First-principles data

SrCrO2 (space group Cmcm) | r2SCAN | maximum on-site magnetic moment: 2.76 Bohr magnetons | saturation magnetic polarisation Js: 0.00 T | lowest energy among non-FM spin configurations, referenced to FM: -247 meV per magnetic atom
Na3CoO4 (space group Pmn2_1, no. 31) | r²SCAN+U | atomic volume: 14 Å³ per atom
Zn4PF5 (space group P4/n) | the learned potential PET-MAD, at its own relaxed structure and not DFT's | volume after relaxation with a machine learning potential: 15.25 Å³ per atom | formation energy ΔEf with structures relaxed and evaluated by a machine-learned interatomic potential: -1.854 eV atom⁻¹ | ML-potential decomposition energy (negative if stable, all structures relaxed with the same potential): 179 meV/atom
Ge5Si3O16 (space group C2, no. 5) | G0W0@r²SCAN (with r²SCAN's spin-orbit coupling added) | computed Eg^dir (G0W0+SOC): 7.70 eV | computed minimum direct gap minus fundamental gap from G0W0 with spin-orbit coupling: 0.00 eV
BaAg3P (space group P3, no. 143) | r2SCAN | theoretical density: 7.09 g/cc | decomposition energy (negative if stable): 75 meV/atom | cohesion energy: 3.26 eV atom⁻¹ | density of states at the Fermi level: 0.16 per eV per atom
Sr3La2As4 (space group P21/m) | r2SCAN | atomic volume: 31 Å³ per atom
RaCu2O2 (space group I4_1/amd, no. 141) | r2SCAN | theoretical density: 7.32 g/cc | cohesion energy: 4.41 eV atom⁻¹
ScTiO3 (space group R-3, no. 148) | r2SCAN (remark: the magnetic order is undecided) | magnetic moment: 0.2 Bohr magnetons per atom
AlGeSe (space group P6_3mc, no. 186) | r²SCAN+rVV10 | atomic volume: 24 Å³ per atom
FeCuC (space group P3m1, no. 156) | r2SCAN | maximum on-site magnetic moment: 1.81 Bohr magnetons | saturation magnetic polarisation Js: 0.00 T | modulus of the electron spin polarization P(EF): 0.00 % | lowest energy among non-FM spin configurations, referenced to FM: -5 meV per magnetic atom
ZnBe5N4 (space group R3m, no. 160) | r2SCAN | magnetic moment: 0.0 Bohr magnetons per atom
LiFeAsO4 (space group I212121) | r²SCAN+U | maximum on-site magnetic moment: 3.35 Bohr magnetons | saturation magnetic polarisation Js: 0.00 T | lowest energy among non-FM spin configurations, referenced to FM: -2.9 meV per magnetic atom
Nb6NiAl (space group Pm-3, no. 200) | r2SCAN | shear modulus of elasticity: 77 GPa | Young modulus: 202 GPa
Be2As2O7 (space group Cmmm, no. 65) | PBEsol | atomic volume: 9 Å³ per atom
BaGeO2 (space group Cmcm, no. 63) | HSE06 | computed band gap: 1.4 eV
FeSbO3 (space group Cmc2_1, no. 36) | r²SCAN+U | magnetic moment: 0.0 Bohr magnetons per atom
ScTa3N6 (space group P6_322, no. 182) | r2SCAN | computed band gap: 1.2 eV
Ba2CuTaTe5 (space group P1, no. 1) | r2SCAN | theoretical density: 5.69 g/cc | decomposition energy (negative if stable): 90 meV/atom | cohesion energy: 4.08 eV atom⁻¹
Er2Mo4Mn3B6 (space group R-3m, no. 166) | r2SCAN | atomic volume: 13 Å³ per atom
KAgFe2S4 (space group Pc, no. 7) | r2SCAN | maximum on-site magnetic moment: 3.37 Bohr magnetons | saturation magnetic polarisation Js: 0.00 T | lowest energy among non-FM spin configurations, referenced to FM: -516 meV per magnetic atom
HfMn2H2 (space group I-4, no. 82) | r2SCAN | atomic volume: 11 Å³ per atom
InNbO3 (space group Pbca, no. 61) | r2SCAN | formation energy: -2.3 eV atom⁻¹
pyrochlore Mn2In2O7 | r2SCAN | computed direct band gap: 1.96 eV
SrSiN2 (space group P2_1/c, no. 14) | r²SCAN+rVV10 | computed band gap: 3.3 eV; vs observed: optical gap 4.2 eV (roughly, at an unstated temperature)
CuMnOSe (space group P2/c, no. 13) | r²SCAN+rVV10 | computed band gap: 0.0 eV
Cr2SnSe5 (space group Pca21) | r²SCAN+rVV10 | atomic volume: 22 Å³ per atom
K2P (space group R-3m) | HSE06 with spin-orbit coupling | offset of the lowest direct bandgap above the fundamental bandgap (HSE06 hybrid functional with spin–orbit interaction): 0.19 eV | HSE06 band gap reduction due to spin-orbit coupling: 0.02 eV
(NH4)2KSiF7 (space group P212121), (011) surface | r2SCAN | surface energy σ: 0.3 J m⁻²
VSi17N24 (space group Pm, no. 6) | r2SCAN | shear modulus of elasticity: 120 GPa | Young modulus: 310 GPa
NiIrO4 (space group Cmmm) | r²SCAN+U | theoretical density: 8.41 g/cc | decomposition energy (negative if stable): -5 meV/atom | density of states at the Fermi level: 0.25 per eV per atom
MnPoO3 (space group Pnma, no. 62) | r²SCAN+U | shear modulus of elasticity: 50 GPa | Young modulus: 130 GPa
BiMoS3 (space group P-3, no. 147) | r²SCAN+rVV10 | atomic volume: 22 Å³ per atom